DFT results

Ni3Sn4 (C2/m, no. 12)
functional: r2SCAN+rVV10
V/N: 17.5 Å³/atom
experiment: volume = 17.86 Å³/atom (diffraction)

RbFeMo2O8 (P-3m1, no. 164)
functional: r2SCAN0
V/N: 17.3 Å³/atom

NaSmP2S6 (P21/c, no. 14)
functional: vdW-DF2
V/N: 23.8 Å³/atom
experiment: volume = 21.80 Å³/atom (diffraction)

TaCl4 (C2/m, no. 12)
functional: PBE
V/N: 31.6 Å³/atom
experiment: volume = 24.57 Å³/atom (diffraction)

monoclinic ZrO2 (P21/c)
functional: r2SCAN0
V/N: 11.6 Å³/atom
experiment: volume = 11.72 Å³/atom (diffraction)

K2Ca(CO3)2 (R-3m)
functional: optB86b-vdW
V/N: 13.6 Å³/atom
experiment: volume = 13.80 Å³/atom (diffraction)

La5Si3 (I4/mcm)
functional: revPBE
V/N: 28.6 Å³/atom
experiment: volume = 28.05 Å³/atom (diffraction)

LaNi (Cmcm)
functional: PET-OMATPES (a learned potential that was trained on r2SCAN), at its own relaxed structure and not DFT's
V/N: 22.6 Å³/atom

K3Ta2AsSe11 (Cc, no. 9)
functional: B3LYP
remark: it relaxed far from the starting structure
V/N: 32.4 Å³/atom
experiment: volume = 27.78 Å³/atom (diffraction)

Td-WTe2
functional: r2SCAN+D3
V/N: 26.1 Å³/atom

BaSi2O5 (Pnma)
functional: r2SCAN+rVV10
V/N: 14.8 Å³/atom
experiment: volume = 15.05 Å³/atom (diffraction)

Ba2EuSbO6 (Fm-3m, no. 225)
functional: HSE06
V/N: 15.3 Å³/atom
experiment: volume = 15.29 Å³/atom (diffraction)

alpha-MoSi2 (I4/mmm, no. 139)
functional: PET-OMat (a learned potential that was trained on PBE), at its own relaxed structure and not DFT's
V/N: 13.6 Å³/atom
experiment: volume = 13.42 Å³/atom (diffraction)

calcite-type VBO3
functional: PBEsol
V/N: 8.8 Å³/atom
experiment: volume = 8.64 Å³/atom (diffraction)

trigonal Te (P3121, no. 152)
functional: LAK
V/N: 42.4 Å³/atom
experiment: volume = 34.00 Å³/atom (diffraction)

LuN (Fm-3m, no. 225)
functional: optB86b-vdW
V/N: 13.2 Å³/atom
experiment: volume = 13.53 Å³/atom (diffraction)